First-principles data

Q: What does EAM (force field) give for L12 Au3Ag in Pm-3m, cubic?
A: The volume is 17 Å³/atom.

Q: What does GFN1-xTB (tight binding) give for InGaN2 in R-3m?
A: The volume is 13 Å³/atom.

Q: What does Stillinger-Weber (force field) give for zincblende CdS (ε_biax = +1% in the (111) plane)?
A: The volume is 25 Å³/atom.
In the lab, unstrained CdS (F-43m) shows a volume of 24.81 Å³/atom (diffraction).

Q: What does PBE give for hexagonal ReB2 in P63/mmc (at 8 GPa)?
A: The volume is 9 Å³/atom.
When ReB2 (P63/mmc) at ambient pressure is measured, the volume is 9.08 Å³/atom (diffraction).